{"compound": "In3GaSe4", "space_group": "P3m1", "system": "-2.4% uniaxial strain along [1-100]", "method": "PBE+D3(BJ)", "energy relative to the unstrained cell [meV/atom]": 3.080, "uniaxial stress, positive in tension [GPa]": -1.444}
{"compound": "ordered HgS0.5Se0.5", "space_group": "#115", "method": "r2SCAN meta-GGA", "volume [Å³/atom]": 28}
{"compound": "VPt2Si3", "space_group": "Pmc21", "method": "r2SCAN meta-GGA", "lattice constant a [Å]": 3.475, "lattice constant b [Å]": 9.093, "lattice constant c [Å]": 5.427, "density [g/cm³]": 10.17, "mean distance to the nearest neighbour [Å]": 2.430, "shortest distance from Si to its first shell of neighbours [Å]": 2.384}
{"compound": "beta-Y2Si2O7", "space_group": "C2/m", "method": "MACE-MPA-0 (machine-learned potential)", "shear modulus (Hill average) [GPa]": 57.62, "Young's modulus (Hill average) [GPa]": 151.0, "energy relative to the P21/m structure [meV/atom]": -12.71, "Poisson's ratio (Hill average)": 0.310, "longitudinal speed of sound in a polycrystal [km/s]": 7.348, "transverse speed of sound in a polycrystal [km/s]": 3.853, "measured": "shear modulus 65 GPa, Young's modulus 170 GPa, Poisson's ratio 0.32"}
{"compound": "InGaSeTe", "space_group": "R3m", "system": "+1.5% biaxial strain in the (0001) plane, other dimensions held", "method": "PBE+D3(BJ)", "mean distance to the nearest neighbour [Å]": 2.655, "shortest distance from Te to its first shell of neighbours [Å]": 2.813, "longest distance from Te to its first shell of neighbours [Å]": 2.813}
{"compound": "In4P2AsSb", "space_group": "Cm", "method": "DFT (PBEsol)", "formation energy [eV/atom]": -0.1}
{"compound": "ScAlO3 (scandium aluminate)", "space_group": "#161", "system": "+2% uniaxial strain along [1-100]", "method": "DFT (PBE)", "theoretical band gap [eV]": 4.6}
{"compound": "argutite (germanium dioxide)", "system": "+0.8% biaxial strain in the (001) plane", "method": "rigid-ion Morse (force field)", "volume [Å³/atom]": 10, "measured": "unstrained GeO2 (P42/mnm): volume 9.20 Å³/atom (diffraction)"}
{"compound": "Ti2GaSeS2", "space_group": "#5", "method": "PET-OMAD-S (machine-learned potential)", "volume [Å³/atom]": 16}
{"compound": "TiC3O8", "space_group": "#65", "method": "MACE-MPA-0 (machine-learned potential)", "remark": "doubtful: it relaxed to a cell whose proportions differ from the given one's by over 8%", "volume [Å³/atom]": 10}
{"compound": "KNbO2S", "space_group": "#99", "system": "+1.5% biaxial strain in the (001) plane", "method": "DFT (PBE)", "lowest optical phonon at the zone centre (negative if imaginary) [cm⁻¹]": -104.6, "mean electronic relative permittivity": 4.793, "long-wavelength refractive index (mean over directions)": 2.189}
{"compound": "Zn3SeTe2", "space_group": "#186", "method": "Stillinger-Weber (force field)", "lowest optical phonon at the zone centre (negative if imaginary) [cm⁻¹]": 32.28}
{"compound": "Ba2ZrSnO6", "space_group": "P4/mmm", "system": "+2% uniaxial strain along [110]", "method": "DFT (PBEsol)", "lattice constant a [Å]": 5.899, "lattice constant c [Å]": 4.153, "density [g/cm³]": 6.673, "mean distance to the nearest neighbour [Å]": 2.244, "shortest distance from Zr to its first shell of neighbours [Å]": 2.070, "longest distance from Zr to its first shell of neighbours [Å]": 2.115}
{"compound": "SnSi3C2Ge2", "space_group": "Cm", "system": "+0.5% biaxial strain in the (010) plane", "method": "GFN1-xTB (tight binding)", "volume [Å³/atom]": 16}
{"compound": "MgTiO3", "space_group": "P4mm", "system": "at 10 GPa", "method": "MACE-MPA-0 (machine-learned potential)", "volume [Å³/atom]": 12, "measured": "MgTiO3 (R-3) at ambient pressure: volume 10.26 Å³/atom (diffraction)"}
{"compound": "GaAl2P2As", "space_group": "#44", "system": "+1.5% shear strain between [001] and [100]", "method": "DFT (PBEsol)", "mean distance to the nearest neighbour [Å]": 2.376, "shortest distance from P to its first shell of neighbours [Å]": 2.363, "longest distance from P to its first shell of neighbours [Å]": 2.384}
{"compound": "ZrWTi2Si4", "space_group": "#25", "method": "r2SCAN meta-GGA", "volume [Å³/atom]": 16}
{"compound": "Nb2TiVO8", "space_group": "#12", "system": "+1.5% shear strain between [010] and [001]", "method": "DFT (PBE)", "magnetic moment [μB/atom]": 0.2}
{"compound": "ordered Ge0.25Si0.75O2", "space_group": "#12", "system": "-1% biaxial strain in the (010) plane", "method": "r2SCAN meta-GGA", "electron effective mass [m_e]": 0.48}
{"compound": "Gd3CSb", "space_group": "#221", "method": "DFT (PBE)", "volume [Å³/atom]": 24}
{"compound": "MoSSe", "system": "isolated sheet", "method": "HSE06@PBE", "theoretical smallest direct gap [eV]": 2.059}
{"compound": "Sr2Zr2Bi3Cl3", "space_group": "#38", "method": "PET-OMat-S (machine-learned potential)", "formation energy [eV/atom]": -1.1}
{"compound": "ScAs (scandium arsenide)", "space_group": "#225", "system": "on the lattice of HoAs", "method": "DFT (PBE)", "mean distance to the nearest neighbour [Å]": 2.915, "mean distance from the Sc site to its 6 nearest neighbours [Å]": 2.915}
{"compound": "BaCO3", "space_group": "Pnma", "method": "SCAN", "electron effective mass [m_e]": 0.57}
{"compound": "Ni", "space_group": "Fm-3m", "method": "DFT (PBE)", "magnetic moment [μB/atom]": 0.7, "measured": "saturation moment per atom 0.6 μB (bulk value)"}
{"compound": "BaSrTi2O6", "space_group": "P4/mmm", "system": "+4.5% shear strain between [110] and [001]", "method": "HSE06 hybrid DFT", "theoretical band gap [eV]": 3.2, "measured": "Ba0.5Sr0.5TiO3 (alloy, Pm-3m): optical gap 3.05 eV (film, spin-coated at 5500 rpm on Si, annealed at 850 C, Tauc plot from reflectance)"}
{"compound": "wurtz-stannite Li2CdSnS4", "method": "HSE06@PBE", "theoretical smallest direct gap [eV]": 2.999, "measured": "band gap 3.26 eV (orthorhombic)"}
{"compound": "GaTiTaO6", "space_group": "#102", "system": "at 2.5 GPa", "method": "DFT (PBE)", "electron effective mass [m_e]": 1.03}
{"compound": "ordered BaZr0.5Ti0.5O3", "space_group": "#123", "system": "+2% biaxial strain in the (001) plane", "method": "DFT (PBE)", "volume [Å³/atom]": 15}
{"compound": "NaZnCO3F", "space_group": "P-6m2", "system": "at 4 GPa", "method": "mBJ", "theoretical band gap [eV]": 6.2}
{"compound": "VNi3N", "space_group": "#221", "method": "DFT (PBE)", "formation energy [eV/atom]": 0.1}
{"compound": "MnP-type zirconium monotelluride", "method": "DFT (PBE)", "density of states within about 0.4 eV of the Fermi level [states/eV per atom]": 0.497}